{"compound": "CrO2", "space_group": "R3m", "method": "r2SCAN+D3(BJ)", "volume [Å³ per atom]": 9.6, "experimental value": "CrO2 (P42/mnm): volume 9.50 Å³/atom (diffraction)"}
{"compound": "WSSe", "space_group": "R3m", "method": "r2SCAN+D3(BJ)", "volume [Å³ per atom]": 19.2}
{"compound": "V3CoAl2B", "space_group": "Fd-3m", "method": "PBE", "largest spin moment on one atom [μB]": 0.000}
{"compound": "α-SrSiO3", "space_group": "C2/c", "system": "-1.5% biaxial strain in the (010) plane", "method": "HSE06", "theoretical band gap [eV]": 6.47}
{"compound": "Ca5Cd", "space_group": "C2/m", "method": "HSE06", "remark": "doubtful: it relaxed to a cell whose proportions differ from the given one's by over 8%", "lowest optical phonon at the zone centre (negative if imaginary) [cm⁻¹]": 42.69}
{"compound": "LiYbCd", "space_group": "P-6m2", "system": "-4.5% uniaxial strain along [11-20], other dimensions held", "method": "SevenNet-l3i5 (machine-learned potential)", "energy relative to the unstrained cell [meV/atom]": 7.799, "uniaxial stress, positive in tension [GPa]": -2.117}
{"compound": "Pd4CuNiIn6", "space_group": "I4/mmm", "method": "SevenNet-0 (machine-learned potential)", "volume [Å³ per atom]": 17.5}
{"compound": "Mn6InGa3Al2", "space_group": "Cm", "method": "r2SCAN", "energy of formation [eV per atom]": -0.17}
{"compound": "NiTa2Se6", "space_group": "C2/m", "system": "1 GPa", "method": "r2SCAN+rVV10", "density of states within about 0.2 eV of the Fermi level [states/eV per atom]": 0.164}
{"compound": "Be2Zn3SSe4", "space_group": "I-4m2", "method": "PBEsol", "hole mass (harmonic mean over directions) [m_e]": 0.339, "shear modulus (Hill average) [GPa]": 36.39, "Young's modulus (Hill average) [GPa]": 93.70, "elastic constant C11 [GPa]": 128.2, "elastic constant C12 [GPa]": 33.11}
{"compound": "SnReS4", "space_group": "C2/m", "method": "r2SCAN-L", "density of states within about 0.2 eV of the Fermi level [states/eV per atom]": 0.393, "spin polarisation near the Fermi level [%]": 43.85, "largest spin moment on one atom [μB]": 1.992}
{"compound": "Ag5Sn", "space_group": "R32", "method": "AM05", "bulk modulus [GPa]": 111}
{"compound": "Sc3InS6", "space_group": "Cmc21", "method": "PET-MAD-S 1.6 (machine-learned potential)", "bulk modulus [GPa]": 69}
{"compound": "In3Ga5Se5S3", "space_group": "P3m1", "system": "+1.5% (0001) biaxial strain", "method": "rev-vdW-DF2", "hole mass (harmonic mean over directions) [m_e]": 0.156, "energy relative to the unstrained cell [meV/atom]": 3.175, "mean in-plane stress, positive in tension [GPa]": 1.382}
{"compound": "V9Se8", "space_group": "P1", "method": "r2SCAN", "density of states within about 0.4 eV of the Fermi level [states/eV per atom]": 0.609}
{"compound": "AsCl3", "space_group": "R-3", "system": "6 GPa", "method": "DSH", "theoretical smallest direct gap [eV]": 5.226}
{"compound": "C8H4N2S2", "space_group": "P21/c", "system": "4 GPa", "method": "HSE06+D3(BJ)", "mean electron mass [electron masses]": 3.76}
{"compound": "Ti2Ir4Ni2B", "space_group": "I4/mmm", "method": "PBEsol", "density [g/cm³]": 14.39, "mean distance to the nearest neighbour [Å]": 2.151, "lattice constant a [Å]": 5.556, "lattice constant c [Å]": 7.421, "mean distance from the Ir site to its first shell of neighbours [Å]": 2.034}
{"compound": "La2BiAs", "space_group": "P4/mmm", "method": "MACE-MPA-0 (machine-learned potential)", "elastic constant C44 [GPa]": 25.09, "Poisson's ratio (Hill average)": 0.226, "longitudinal speed of sound in a polycrystal [km/s]": 3.771, "transverse speed of sound in a polycrystal [km/s]": 2.244, "elastic Debye temperature [K]": 229.6}
{"compound": "Co5Ni3", "space_group": "Cmmm", "method": "EAM (force field)", "volume [Å³ per atom]": 11.1}
{"compound": "RuGaH6", "space_group": "R-3", "method": "SevenNet-l3i5 (machine-learned potential)", "remark": "doubtful: the cell is unstable against strain in DFT", "bulk modulus [GPa]": 10}
{"compound": "MgIr2Sn2", "space_group": "P4/nmm", "method": "r2SCAN", "energy relative to the P-3m1 structure [meV/atom]": 204.6}
{"compound": "MnCr3Te4", "space_group": "P-42m", "method": "r2SCAN", "density of states within about 0.2 eV of the Fermi level [states/eV per atom]": 0.858, "spin polarisation near the Fermi level [%]": 13.62, "largest spin moment on one atom [μB]": 4.180, "orbital moment of the most magnetic element [μB]": 0.021}
{"compound": "BaMn2Sn2", "space_group": "I4/mmm", "method": "vdW-DF-cx", "volume [Å³ per atom]": 24.5}